DFT results

Compound, Symmetry, Case, Method, Remark, Result, lab value
Sr2BiSbO4BrCl, Pm, at 8 GPa, HSE12s, -, calculated smallest valence-to-conduction band gap at the same k-point 4.814 eV, -
Si₄SO₇, R3, -, DFT-PBEsol, -, m_e* 0.32 m_e, -
NbCo4Al3, I4/mmm, +2% biaxial strain in the (001) plane, DFT-r2SCAN, doubtful, strain energy per atom 9.810 meV per atom, -
LiHf₂Cl₆, P3̄1m, P = 1.5 GPa, DFT-r2SCAN, -, volume strain ε_V -3.633 %, -
Mg₂TaSe₃, P3̄m1, -, r2SCAN-L, -, calculated band-gap energy 0.0 eV, -
D019 WCo₃, P6₃/mmc, (0001) plane strained biaxially by +2.4%, HSEsol, -, calculated band-gap energy 0.0 eV, -
Hf₃Mn₂Pd, P4/mmm, (110) plane strained biaxially by +1%, DFT-r2SCAN, doubtful, strain energy per atom 2.805 meV per atom, -
GaS, R3̄m, -, HSE06+D3, -, calculated smallest valence-to-conduction band gap at the same k-point 2.683 eV; hole effective mass (harmonic mean over directions) 0.521 m_e, "GaS (3-layer polytype, R-3m): band gap = 2.55 eV (film, room-temperature photoluminescence)"
MgCd₂Zn₃S₆, P3m1, (112̄0) plane strained biaxially by +1%, PET-OMAD-S+D3(BJ) (machine-learned potential), -, volume per atom 21 Å3/atom, -
HfZrVS₆, P3m1, -, rev-vdW-DF2, -, ΔE_f -1.4 eV/atom, -
ZrNbGaC, P3m1, -, DFT-HSE06, -, ΔE_f -0.8 eV/atom, -
OsAg₂CuO₄, P2/m, -, MACE-MPA-0 (machine-learned potential), doubtful: it relaxed to a cell whose proportions differ from the given one's by over 8%, minimum optical phonon frequency ω_min at the Γ point (imaginary modes negative) 57.99 1/cm, -
MgCoPb, P4/nmm, -, DFT-PBEsol, -, ρ 8.663 g/cm³; average nearest-neighbor distance 2.673 Å; lattice parameter a 4.198 Å; c 6.319 Å; avg. NN distance at the Pb site (4 neighbors) 2.669 Å, -
Sr₄Ni₅Pd₃Sn₂Ge₆, Fmm2, -, MACE-MPA-0 (machine-learned potential), -, B_0 75 GPa, -
TaCr₃S₈, R3̄m, FM configuration, PBEsol+SOC, -, magnetic moment 0.6 μ_B/atom, -
CaBiPO₆, P312, -, DFT-PBEsol, -, calculated band-gap energy 1.5 eV, -